DFT results

| Crystal | Space group | Case | expt. | Functional | Remark | Result |
|---|---|---|---|---|---|---|
| Cl1 Ho1 O3 Te1 | #62 | - | - | r2SCAN+rVV10 | - | shear modulus 18 GPa; Young's modulus 49 GPa |
| Ga1 In1 O4 Zn1 | #11 | - | - | HSE06 | - | magnetic moment 0.00 μB/atom |
| Cl1 Ir2 Y4 | #166 | - | - | r2SCAN+D4 | the magnetic order is undecided | magnetic moment 0.08 μB/atom |
| marcasite FeTe2 | Pnnm | - | band gap = 0.35 eV (electrical transport) | r2SCAN | - | calculated band gap 0.43 eV |
| Ca1 K2 O6 Se2 | #166 | - | - | derived from HSE06, and from the study of self-trapping (r2SCAN+rVV10, with the carrier's self-interaction removed), with any spin-orbit correction | - | calculated band gap, with any spin-orbit shift, less the depth of the self-trapped hole's level 3.81 eV |
| stannite-type Cu2HgSnTe4(001) surface | - | - | - | RPBE | relaxed again to a volume 9% larger than its try's | adsorption energy of H by RPBE 1.13 eV |
| HoCrO4 | I41/amd | - | volume = 13.21 Å³/atom (diffraction) | r2SCAN+rVV10 | - | volume 12.9 Å³/atom |
| O5 Ti4 | #87 | - | - | r2SCAN+rVV10 | - | formation energy -3.01 eV/atom |
| Al1 Ge3 Pt4 | #6 | - | - | r2SCAN | - | magnetic moment 0.00 μB/atom |
| C4 O2 Zr9(100) surface | #12 | - | - | r2SCAN | - | surface energy 1.96 J/m2 |
| LaPd4In2 | I4/mmm | neutral Pd vacancy | - | r2SCAN | - | change of the net moment by a vacancy 0.00 μB |
| Ge2 O7 Sn2 | #5 | - | - | HSE06 with spin-orbit coupling where it matters, at 300 K | - | density-of-states mass of the electrons in HSE06 1.22 mₑ |
| Bi2 O2 Te1 | #139 | - | - | r2SCAN | - | density 9.43 g/cm³; energy above competing phases -7 meV/atom; cohesive energy 3.46 eV/atom |
| Pd6 S1(11-23) surface | #163 | - | - | r2SCAN | - | work function 4.95 eV |
| monoclinic As2Se3 | #14 | P_Se | - | the study of a defect (r2SCAN+rVV10, against HSE06's band edges) | - | defect's formation energy in mid-gap, under the growth that favours it 0.96 eV |
| Br4 Pt4 Te3 | #2 | - | - | HSE06+D3 | - | magnetic moment 0.00 μB/atom |